| formula | space group | system | method | remark | result | experimental value |
|---|---|---|---|---|---|---|
| ZnPb | No. 221 | neutral oxygen at an interstitial site, 32-atom cell | DFT (PBE) | - | maximum atomic displacement in the host lattice 0.752 angstrom | - |
| zinc-blende indium monophosphide | No. 216 | - | DFT (PBEsol) | - | atomic volume 25.4 Å3/atom | volume = 25.27 Å³/atom (diffraction) |
| WMo$_{2}$S$_{4}$Se$_{2}$ | - | two-dimensional crystal | rSCAN | - | E$_{vac}$ − E$_{VBM}$ 5.85 eV | - |
| Sc$_{2}$GaN$_{3}$ | No. 164 | cadmium substituting for gallium, 1 in 4 | DFT (LDA) | doubtful: it includes the strain energy of another functional's geometry | substitutional energy 2.99 eV | - |
| marcasite-type iron diselenide | No. 58 | neutral interstitial selenium, 24-atom cell, Se-rich | MACE-MPA-0 (machine-learned potential) | - | energy of formation 3.62 eV | - |
| aluminium | No. 225 | - | r2SCAN+rVV10 | - | K$_{0}$ 93 GPa | bulk modulus = 75 GPa (pure, soft) |
| In$_{3}$GaAl$_{2}$As$_{2}$Sb$_{4}$ | No. 8 | - | MACE-MPA-0 (machine-learned potential) | - | polycrystalline shear modulus in the Voigt-Reuss-Hill approximation 22.76 GPa; VRH-averaged elastic modulus E 59.02 GPa; maximum zone-centre phonon frequency ω$_{max}$ of the modelled cell 310.4 cm^-1; alloy formation enthalpy from the Cm parent compounds Ga$_{2}$AlAsSb$_{2}$ and In$_{2}$AlAsSb$_{2}$ -0.955 meV/atom; Poisson's ratio ν$_{H}$ in the Hill approximation 0.296; H$_{V}$ (empirical estimate) 3.437 GPa | - |
| AgCuS | Cmcm | Mn substituting for Cu, under +1.5% of biaxial strain in the (001) plane, 1 in 8 | PET-OMat-S (machine-learned potential) | - | substitutional energy 0.20 eV | - |
| marcasite-type ruthenium diphosphide | No. 58 | (010) surface plane, 11.7 Å film | DFT (PBEsol) | - | E$_{vac}$ − E$_{CBM}$ 5.04 eV | - |
| A15 triniobium germanide | - | neutral vacant niobium site, 32-atom cell | DFT (r2SCAN) | doubtful | DOS near E$_{F}$ (about ±0.4 eV) 0.874 states/eV per atom | - |
| melilite-type La$_{2}$Si$_{3}$N$_{4}$O$_{3}$ | - | (100) surface plane, 3.9 Å film | DFT (r2SCAN) | - | calculated direct gap E$_{g}$,dir 3.203 eV | - |
| GaAl$_{2}$ | No. 15 | (001) surface plane, 4.6 Å film | DFT (PBEsol) | doubtful | DOS near E$_{F}$ (about ±0.2 eV) 0.441 states/eV per atom | - |
| calcite-type aluminium orthoborate | No. 167 | lead substituting for aluminum, 1 in 8 | SevenNet-0 (machine-learned potential) | - | substitutional energy 6.46 eV | - |
| Ta2NbIr | Fm-3m | neutral Ir-on-Nb antisite, 32-atom cell | DFT (r2SCAN) | - | DOS near E$_{F}$ (about ±0.4 eV) 0.609 states/eV per atom | - |
| TiMoGe$_{2}$Si$_{2}$ | No. 22 | - | DFT (LDA) | doubtful: it includes the strain energy of another functional's geometry | formation energy -0.44 eV per atom | - |
| InGa$_{5}$N$_{6}$ | No. 156 | carbon substituting for nitrogen (site 1 of 6), 1 in 18 | MACE-MPA-0 (machine-learned potential) | - | substitutional energy 2.63 eV | - |
| dimanganese antimonide | No. 129 | - | DFT (PBEsol) | not the ground state | magnetic moment per atom 1.73 Bohr magnetons per atom | saturation moment per atom = 0.627 μB (tetragonal) |
| MgGa3 | P63/mmc | Al substituting for Mg, 1 in 6 | PET-MAD-S 1.6 (machine-learned potential) | - | substitutional energy 0.65 eV | - |
| tungstia | No. 129 | neutral vacant tungsten site, 32-atom cell | DFT (PBE) | - | mean outward relaxation of the nearest neighbours around the defect -0.126 angstrom; maximum atomic displacement in the host lattice 0.864 angstrom | - |
| InGa$_{2}$Al$_{3}$P$_{6}$ | No. 8 | - | rSCAN | doubtful: it includes the strain energy of another functional's geometry | formation energy -0.60 eV per atom | - |
| galena (PbS) | Fm-3m | (110) surface, 12.5 Å film | HSEsol | - | calculated E$_{gap}$ 1.53 eV | bulk PbS (NaCl type, Fm-3m): band gap = 0.42 eV (300 K, direct) |
| Ga$_{3}$Al$_{2}$BP$_{6}$ | No. 8 | - | PET-OMAD-S (machine-learned potential) | - | formation energy -0.39 eV per atom | - |
| 6H-carborundum | - | neutral carbon antisite on the silicon site (site 2 of 3), 48-atom cell, C-rich | DFT (PBEsol) | - | energy of formation 3.22 eV | - |
| hexagonal cadmium(II) telluride | No. 186 | (10-10) surface plane, 4.0 Å film | DFT (PBEsol) | - | surface energy γ 0.23 J m-2 | - |
| columbium carbide | No. 216 | aluminum substituting for niobium, 1 in 16 | DFT (LDA) | - | DOS near E$_{F}$ (about ±0.4 eV) 0.497 states/eV per atom | - |
| Nb$_{4}$TaC$_{2}$N$_{3}$ | No. 6 | - | DFT (PBE) | - | formation energy -0.82 eV per atom | - |
| Li$_{8}$TiO$_{6}$ | No. 185 | neutral interstitial oxygen, 30-atom cell | DFT (PBEsol) | - | calculated largest E$_{g}$ near the Fermi energy 3.758 eV; calculated gap between the highest occupied and lowest unoccupied levels 3.758 eV | - |
| Ge$_{2}$CO$_{2}$ | No. 119 | two-dimensional crystal, 4 layers | hybrid DFT (HSE06) | - | calculated direct gap E$_{g}$,dir 2.837 eV | - |
| CoCuAl2 | - | (110) film, about 10 Å thick, with Sn for the outermost Al | DFT (PBEsol) | - | electron work function 4.15 eV | - |
| MnP-type PdGe | Pnma | (001) surface, 9.3 Å film | DFT (PBE) | - | DOS near E$_{F}$ (about ±0.2 eV) 0.485 states/eV per atom | - |
| B2 AuMg | No. 221 | (110) surface plane, 9.2 Å film | PET-OMat-S (machine-learned potential) | - | surface energy γ 0.80 J m-2 | - |
| InCo$_{3}$BiS$_{2}$ | No. 166 | tin substituting for bismuth, 1 in 4 | DFT (PBEsol) | - | substitutional energy -0.81 eV | - |